Calculations on InAlP2 [P-4m2] (-3.6% uniaxial strain along [100]) with DFT-PBEsol yield an average volume per atom of 22.4 Å3/atom.
With DFT-PBEsol, we obtain for tetragonal B1 Li1 O4 Si1 [I4̄, tetragonal] ((001) plane strained biaxially by +0.8%) an average volume per atom of 9.6 Å3/atom. Experimentally, unstrained B1 Li1 O4 Si1 (I-4) has a volume of 9.29 Å³/atom (diffraction).
Calculations on zinc-blende gallium(III) phosphide with PBE+D3(BJ) yield an average volume per atom of 20.3 Å3/atom. Experiment gives it a volume of 20.24 Å³/atom (diffraction).
With PET-OMAD-S (machine-learned potential), we obtain for cubic Si7 Sn1 [P4̄3m, cubic] an average volume per atom of 21.6 Å3/atom.
With DFT-PBEsol, we obtain for B1 scandium monoantimonide an average volume per atom of 24.5 Å3/atom. When it is measured, the volume is 25.14 Å³/atom (diffraction).
With DFT-PBEsol, we obtain for tetragonal Hf1 Sn1 Te4 [I4̄, tetragonal] an average volume per atom of 36.0 Å3/atom.
With DFT-r2SCAN, we obtain for rock-salt AgCl [Fm-3m] an average volume per atom of 21.3 Å3/atom. Experimentally, AgCl (Fm-3m) has a volume of 21.33 Å³/atom (diffraction).
Calculations on delafossite LaCuO₂ with CHGNet 0.3.0 (machine-learned potential) yield an average volume per atom of 18.2 Å3/atom. Experimentally, it has a volume of 18.10 Å³/atom (diffraction).